DFT results

rhombohedral SnSrS₂ (space group R3̄m, no. 166) / DFT-PBEsol / minimum optical phonon frequency ω_min at the Γ point (imaginary modes negative): 55.42 cm⁻¹
D03 Fe₃Ge, -1.2% uniaxial strain along [111] / hybrid DFT (HSE06) / magnetic moment per atom: 2.11 μB/atom [measured: unstrained Fe3Ge (Fm-3m): saturation moment per atom = 1.323 μB (saturation magnetisation)]
AgTaF6 (space group P42/mcm) / evGW0@PBEsol / theoretical Eg: 7.33 eV
tetragonal PtSrGe₃ (space group I4mm, no. 107), +1.2% uniaxial strain along [001] / PET-MAD-S 1.6 (machine-learned potential) (remark: without LO-TO splitting) / top zone-centre optical mode: 213 cm⁻¹
wurtzite boron nitride, +2.25% shear strain between [11-20] and [1-100] / DFT (r2SCAN) (remark: without LO-TO splitting) / top zone-centre optical mode: 1146 cm⁻¹ [measured: unstrained BN (hexagonal, P63/mmc): highest zone-centre phonon = 1370 cm⁻¹ (Lorentz oscillator parameters from literature infrared data)]
PbNb2O6 (space group C2/m), +3% biaxial strain in the (001) plane / DFT (r2SCAN) (remark: without LO-TO splitting) / top zone-centre optical mode: 833 cm⁻¹
rhombohedral Ge₄CuSSe₄ (space group R3m, no. 160) / DFT-PBEsol / mean atomic volume: 21.0 A^3/atom
cubic TlPtNb (space group F4̄3m, no. 216) / DFT (r2SCAN) / mean atomic volume: 20.7 A^3/atom
tetragonal MoCs₂OF₅ (space group I4mm, no. 107), -3.6% biaxial strain in the (001) plane / hybrid DFT (HSE06) / theoretical Eg: 3.23 eV
orthorhombic BeSr₂As₂ (space group Cmc2₁, no. 36) / r2SCAN+SOC / average DOS within approximately ±0.4 eV of the Fermi level: 0.058 states/eV per atom
tetragonal Mg₅S₂Te₃ (space group I4̄m2, no. 119), +5.4% shear strain between [110] and [001] / DFT-PBEsol / theoretical Eg: 2.13 eV
tetragonal Sn₄AgPd (space group P4/mmm, no. 123) / DFT (r2SCAN) / ρλ along the c-axis: 10.64 10⁻¹⁶ Ω m²
C54 TiSi2 (space group Fddd) / AM05 / average DOS within approximately ±0.2 eV of the Fermi level: 0.372 states/eV per atom
orthorhombic Al₂Ga₃AsSb₄ (space group Imm2, no. 44), -1.5% uniaxial strain along [010] / hybrid DFT (HSE06) / unit cell dimension a: 4.287 Å / unit-cell edge length b: 4.224 Å / c: 30.45 Å / theoretical density: 4.969 g cm⁻³ / mean nearest-neighbour (NN) spacing: 2.603 Å / shortest center-to-vertex distance in the As coordination polyhedron: 2.523 Å
tetragonal AgLuYO₂ (space group I4mm, no. 107) / MACE-MPA-0 (machine-learned potential) / Hill shear modulus: 32.60 GPa / isotropic Young's modulus in the Voigt–Reuss–Hill (VRH) scheme: 83.82 GPa / c11: 126.3 GPa / c12: 51.41 GPa / c13: 39.15 GPa / c33: 87.44 GPa
La3Tl3S3TeSe2 (space group Cm) / r2SCAN+SOC / mh* (harmonic average over directions): 0.435 mₑ / E_mix (ref. LaTlSSe and LaTlSTe, both R3m): 2.244 meV/atom